rhombohedral Y2CdP2Br2 (space group R3m, No. 160)
functional: AM05
hole mass (harmonic mean over directions): 1.680 m_e

orthorhombic ordered In0.5Al0.5P0.5As0.5 (space group Pmm2, No. 25), -4.5% equibiaxial strain in (001), other strain components zero
functional: DFT-PBE
calculated band gap: 0.83 eV

trigonal ordered In0.5Ga0.5P0.5As0.5 (space group P3m1, No. 156), -2.4% equibiaxial strain in (0001), other strain components zero
functional: MACE-MPA-0 (machine-learned potential)
lowest optical phonon at the zone centre (negative if imaginary): 57.28 cm⁻¹

cubic Cr6CdGe (space group Pm-3, No. 200)
functional: SCAN
calculated band gap: 0.00 eV

trigonal ordered Sn0.25Si1.25Ge0.5C (space group P3m1, No. 156), -0.5% uniaxial deformation along [1-100]
functional: DFT-PBE
calculated band gap: 0.00 eV

ZrSeS, sheet
functional: DFT-r2SCAN
ionization potential: 6.29 eV

Pb4ZnSe5 (space group I4/mmm)
functional: DFT-PBEsol
remark: doubtful: the gap is so narrow that the bands may be inverted
hole mass (harmonic mean over directions): 0.316 m_e

tetragonal LaYAl2O6 (space group P4/mmm, No. 123), 20 GPa
functional: DFT-PBEsol
volume: 9.5 Å³ per atom

orthorhombic SbI4 (space group Imma, No. 74)
functional: PBE+D3(BJ)
calculated band gap: 0.00 eV

t-HfO2, +4.5% shear deformation between [001] and [100]
functional: DFT-PBE
lowest optical phonon at the zone centre (negative if imaginary): 66.60 cm⁻¹

Zr3Cl4F2, sheet
functional: DFT-PBEsol
electron affinity: 2.92 eV

Ta2WPtSi4 (space group Pm), -1.5% uniaxial strain along [010]
functional: PET-OMAD-S (machine-learned potential)
volume: 14.8 Å³ per atom

HfSiC2 (space group P63mc), +1.5% biaxial strain in the (0001) plane
functional: GW (G₀W₀@PBEsol)
calculated band gap: 1.55 eV

hexagonal ordered W0.5Mo0.5Rh3 (space group P-6m2, No. 187)
functional: MACE-MPA-0 (machine-learned potential)
shear modulus (Hill average): 149.8 GPa
Young's modulus (Hill average): 387.8 GPa
elastic constant C11: 551.4 GPa
elastic constant C12: 209.8 GPa
elastic constant C13: 197.2 GPa
elastic constant C33: 523.2 GPa

monoclinic InS (space group C2/m, No. 12), (010)-plane biaxial strain: +1%
functional: CHGNet 0.3.0+D3(BJ) (machine-learned potential)
remark: doubtful: it relaxed to a cell whose proportions differ from the given one's by over 8%
volume: 23.3 Å³ per atom
lab value: unstrained InS (Pnnm): volume = 23.29 Å³/atom (diffraction)

PtPdSe4 (space group P21/c), -2% biaxial strain in the (010) plane
functional: DFT-PBEsol
volume: 21.1 Å³ per atom